{"formula": "Pt2Co2SiGe3", "sg": "Pm", "xc": "DFT (PBE)", "density [g/cm³]": 10.61, "average nearest-neighbor distance [Å]": 2.399, "cell length a [Å]": 5.404, "b-axis lattice constant [Å]": 3.569, "c-axis length [Å]": 6.119, "lattice angle β of the conventional cell [degrees]": 90.27}
{"formula": "Pb3STe2", "sg": "I4/mmm, #139", "case": "+0.8% biaxial strain in the (001) plane", "xc": "HSE03", "calculated VBM–CBM gap [eV]": 0.68}
{"formula": "Zr4AlN3", "sg": "P63/mmc", "case": "at 2.5 GPa", "xc": "DFT (PBEsol)", "cell length a [Å]": 3.204, "c-axis length [Å]": 24.76, "density [g/cm³]": 6.547, "average nearest-neighbor distance [Å]": 2.337, "d_min(Zr–first shell) [Å]": 2.239, "distance from Zr to its farthest first-shell neighbor [Å]": 2.290}
{"formula": "AgInAsCl", "sg": "I2_12_12_1, #24", "case": "+2% biaxial strain in the (001) plane, other dimensions held", "xc": "HSE06@PBE", "calculated smallest direct gap [eV]": 1.192}
{"formula": "Hf3P2S3", "sg": "P-62m, #189", "xc": "DFT (PBE)", "ΔEf [eV atom⁻¹]": -1.14}
{"formula": "HfVSe4", "sg": "C2/m, #12", "xc": "PBE+D3(BJ)", "cell length a [Å]": 13.42, "b-axis lattice constant [Å]": 3.538, "c-axis length [Å]": 6.147, "density [g/cm³]": 6.962, "average nearest-neighbor distance [Å]": 2.554, "lattice angle β of the conventional cell [degrees]": 117.0}
{"formula": "Mg2Zn2S3Se", "sg": "P3m1", "case": "+2.4% biaxial strain in the (10-10) plane", "xc": "BLYP+D3", "atomic volume [Å³/atom]": 22.9}
{"formula": "wurtzite InP", "sg": "P63mc", "case": "-2% biaxial strain in the (0001) plane", "xc": "DFT (PBEsol)", "E(ε) − E(0) [meV/atom]": 10.01, "avg. in-plane stress (+ = tension) [GPa]": -3.026}
{"formula": "cubic CsGeCl3", "sg": "Pm-3m, #221", "xc": "PET-OMAD-S (machine-learned potential)", "atomic volume [Å³/atom]": 28.3}
{"formula": "InScPI", "sg": "P-6m2", "xc": "DFT (PBE)", "near-Fermi-level density of states (DOS, window half-width ≈ 0.2 eV) [states/eV per atom]": 0.316}
{"formula": "VAsCl", "sg": "Amm2", "xc": "vdW-DF", "remark": "doubtful: it includes the strain energy of another functional's geometry", "ΔEf [eV atom⁻¹]": -0.59}
{"formula": "Ag2PtGa", "sg": "F-43m, #216", "xc": "SevenNet-0 (machine-learned potential)", "min. optical phonon freq. at Γ (imag. as negative) [cm-1]": 76.86}
{"formula": "MoReS2Te2", "sg": "P3m1, #156", "xc": "PBE+D3(BJ)", "atomic volume [Å³/atom]": 20.2}
{"formula": "ordered Mo0.5W0.5O3", "sg": "P4mm, #99", "case": "-1.2% uniaxial strain along [110]", "xc": "DFT (PBEsol)", "remark": "doubtful: the cells may differ in a second way, such as a distortion that only some of them made, so their differences needn't come from the stated change", "calculated VBM–CBM gap [eV]": 0.29}
{"formula": "Na6ZnSn2", "sg": "C2/m, #12", "case": "-2.4% biaxial strain in the (010) plane", "xc": "r2SCAN meta-GGA", "atomic volume [Å³/atom]": 26.7, "measured": "unstrained Na6ZnSn2 (C2/m): volume = 28.26 Å³/atom (293 K, diffraction)"}
{"formula": "Ta2TiVC4", "sg": "Pmmm", "case": "+1.6% biaxial strain in the (010) plane", "xc": "DFT (PBE)", "near-Fermi-level density of states (DOS, window half-width ≈ 0.2 eV) [states/eV per atom]": 0.386}
{"formula": "Li5HfP3", "sg": "C2/c", "xc": "PET-OMat-S (machine-learned potential)", "min. optical phonon freq. at Γ (imag. as negative) [cm-1]": 88.20}
{"formula": "ordered CdS0.6Se0.4", "sg": "R-3m, #166", "xc": "WC", "ΔEf [eV atom⁻¹]": -0.57}
{"formula": "ordered Ta0.25Nb0.75N", "sg": "R-3m, #166", "xc": "MACE-MPA-0 (machine-learned potential)", "atomic volume [Å³/atom]": 11.0}
{"formula": "Ni", "sg": "Im-3m, #229", "xc": "DFT-LDA", "atomic volume [Å³/atom]": 10.1, "measured": "Ni (Fm-3m): volume = 10.94 Å³/atom (diffraction)"}
{"formula": "Ga2Se2Te", "sg": "R-3m", "xc": "r²SCAN+D3(BJ)", "atomic volume [Å³/atom]": 23.5, "measured": "Ga2Se2Te (I41md): volume = 28.26 Å³/atom (diffraction)"}
{"formula": "HfNbCN", "sg": "P4/mmm, #123", "case": "+0.5% biaxial strain in the (001) plane", "xc": "SevenNet-0 (machine-learned potential)", "remark": "without LO-TO splitting", "highest Γ-point phonon frequency [cm-1]": 461}
{"formula": "LaH2", "sg": "Fm-3m, #225", "case": "on the lattice of LuH2", "xc": "DFT (PBEsol)", "near-Fermi-level density of states (DOS, window half-width ≈ 0.2 eV) [states/eV per atom]": 0.221, "mean magnitude of the group velocity on the Fermi surface [10⁵ m/s]": 7.209, "elastic tensor component C11 [GPa]": 150.0, "elastic tensor component C12 [GPa]": 193.6, "elastic tensor component C44 [GPa]": -3.28}
{"formula": "CdBiO2Cl", "sg": "P2_1/m, #11", "case": "+1% uniaxial strain along [001]", "xc": "PBE+D3(BJ)", "E(ε) − E(0) [meV/atom]": 0.347, "stress along the uniaxial loading direction (positive for tension) [GPa]": 0.615}
{"formula": "MgZnH3F", "sg": "Amm2, #38", "xc": "r2SCAN meta-GGA", "ΔEf [eV atom⁻¹]": -0.83}
{"formula": "ZrTa2Nb3N6", "sg": "Cm, #8", "case": "+1.5% uniaxial strain along [001]", "xc": "vdW-DF-cx", "near-Fermi-level density of states (DOS, window half-width ≈ 0.4 eV) [states/eV per atom]": 0.278}
{"formula": "rock-salt SnSe", "sg": "Fm-3m, #225", "case": "+1.5% uniaxial strain along [001]", "xc": "DFT (PBEsol)", "density [g/cm³]": 6.193, "average nearest-neighbor distance [Å]": 2.966, "d_min(Sn–first shell) [Å]": 2.966, "distance from Sn to its farthest first-shell neighbor [Å]": 3.013, "mean lateral strain ε_lat [%]": -0.105, "measured": "unstrained SnSe (orthorhombic distorted rock salt, Pnma): density = 6.18 g/cm³ (300 K)"}
{"formula": "Zr2TaC3", "sg": "P-3m1", "xc": "MACE-MPA-0 (machine-learned potential)", "ΔEf [eV atom⁻¹]": -0.84}
{"formula": "GaTe", "case": "sheet", "xc": "r2SCAN meta-GGA", "ΔEf [eV atom⁻¹]": -0.44}
{"formula": "C54 TiGe2", "sg": "Fddd, #70", "case": "-0.75% biaxial strain in the (001) plane", "xc": "revTPSS", "calculated VBM–CBM gap [eV]": 0.00, "measured": "unstrained TiGe2 (Fddd): band gap = 0 eV (metallic, no gap)"}
{"formula": "Na6AsPO8", "sg": "P23, #195", "xc": "r2SCAN meta-GGA", "conduction-band effective mass [m₀]": 0.48}
{"formula": "ordered Mo0.75W0.25S2", "sg": "Imm2, #44", "case": "+1% uniaxial strain along [100]", "xc": "PBE+D3(BJ)", "remark": "doubtful", "conduction-band effective mass [m₀]": 0.59}